With optB88-vdW//r2SCAN+rVV10, we obtain for the reaction [CH3S]* + Ru(tmm)(CO)3 → [CH3S]Ru(tmm)(CO)2* + CO (Ru(tmm)(CO)3 = tricarbonyl(trimethylenemethane)ruthenium) at a full inhibitor layer of methanethiol (bound by MeSH → CH3S* + ½ H2; 6.3 per nm²) on clean (0001) facet of Ru (1.57 nm² cell) (remark: not checked against measurements; the separated products may be too high) a reaction energy to the fully separated products, referenced to the separated reactants of 1.38 eV.
With DFT-PBEsol, we obtain for LiPt (space group P-6m2) a lattice parameter along the a axis of 2.719 Å and a c lattice constant of 4.204 Å. In experiments on LiPt (P-6m2), a = 2.728, c = 4.226 Å (diffraction).
With PBEsol on r2SCAN+rVV10 geometries, we obtain for a shorted capacitor of wurtzite GaN (0001) between RuAl(110) electrodes (8 cation planes thick, CsCl-type RuAl strained to fit the film, abrupt single-domain model) (remark: the same calculation in HSE06 missed its lab check; the electrode is strained by up to 7.6%; in GaN, electron barriers came out too high and hole barriers too low) an electron Schottky barrier height with polarization pointing away from the interface of 0.65 eV, an electron SBH at the interface on the head side of the polarization vector of 1.01 eV, a hole barrier height for polarization directed away from the interface of 1.27 eV and a p-type Schottky barrier with polarisation pointing towards the interface of 0.90 eV.
With DFT-r2SCAN, we obtain for Al at the Σ13 (431)[-111] STGB in fcc Cu (substituting for Cu 1.6 Å from the boundary plane, one solute atom per 0.98 nm²) (remark: this method missed its lab check) an energy of the segregated solute minus that of the solute on a substitutional site in bulk Cu of -0.08 eV.